DFT results

Compound; Space group; Case; Theory; Theoretical E_gap [eV]; experimental value
ordered GaP0.25As0.25Sb0.5; Pm; -2.4% uniaxial strain along [100]; PBEsol; 0.23; -
MgScGaSnN4; Pm; +3.6% biaxial strain in the (100) plane; PBEsol; 1.03; -
In4GaAlAs6; P3m1; +0.8% biaxial strain in the (0001) plane; SCAN; 0.19; -
Co2ZnSn; P4/mmm; spins alternating (001) planes; PBEsol; 0.00; -
Ga6AlAs6Sb; Cm; at 1 GPa; HSE06@PBE; 1.11; -
TiMo2SnS8; C2/m; -0.8% biaxial strain in the (001) plane; BLYP; 0.00; -
baddeleyite (ZrO2); -; at 7.5 GPa; PBEsol; 3.97; ZrO2 (P21/c) at ambient pressure: band gap = 5.5 eV
zinc-blende GaAs; F-43m; +1% uniaxial strain along [111]; HSE06@PBE; 1.17; unstrained GaAs (F-43m): band gap = 1.42 eV (300 K)